We ran r2SCAN-L on delta-NaAsSe2 and found that its energy of formation is -0.63 eV/atom.
We ran PBE+U on monoclinic V2ZnBa2O8 (space group P21/c) and found that its energy of formation is -2.75 eV/atom.
In experiments on Cr3B4 (Immm), the formation enthalpy is -281.2 kJ/mol (orthorhombic, 298 K). We ran DFT (LDA) on Cr3B4 (space group Immm) and found that its energy of formation is -0.52 eV/atom.
When Na2O (Fm-3m) is measured, the formation enthalpy is -414.22 kJ/mol, or -1.431 eV/atom (298.15 K). We ran r2SCANh on antifluorite sodium oxide and found that its energy of formation is -1.35 eV/atom.
We ran revPBE on orthorhombic CdCeCsSe3 (space group Cmcm) and found that its energy of formation is -1.35 eV/atom.
When tetragonal Na3PS4 (space group P-421c) is calculated with revPBE, the energy of formation is -0.85 eV/atom.
In experiments on PbS (Fm-3m), the formation enthalpy is -24 kcal/mol, or -0.52 eV/atom (galena, 298 K). We ran r2SCAN-L on galena (PbS) (space group Fm-3m) and found that its energy of formation is -0.69 eV/atom.
When zircon dysprosium vanadate is calculated with PBE0, the energy of formation is -3.19 eV/atom.
Experiment gives ZrAl3 (I4/mmm) a formation enthalpy of -196 kJ/mol (Knudsen effusion). We ran PET-OMat (a learned potential that was trained on PBE), at its own relaxed structure and not DFT's on tetragonal zirconium trialuminide and found that its energy of formation is -0.47 eV/atom.
We ran PBE+D3 on Co4Nb2O9 (space group P-3c1) (remark: D3 may have made this false) and found that its energy of formation is -1.57 eV/atom.
Measurements on CoFe2O4 (Fd-3m) find a formation enthalpy of -1089 kJ/mol (298 K, Kubaschewski's thermochemical tables). When orthorhombic cobalt ferrite (space group Imma) is calculated with B3LYP, the energy of formation is -1.75 eV/atom.
When NiPr (Cmcm) is measured, the formation enthalpy is -56.2 kJ/mol (298 K, high temperature calorimetry). When CrB-type NiPr is calculated with MACE-MPA-0 (a learned potential that was trained on PBE), at its own relaxed structure and not DFT's, the energy of formation is -0.30 eV/atom.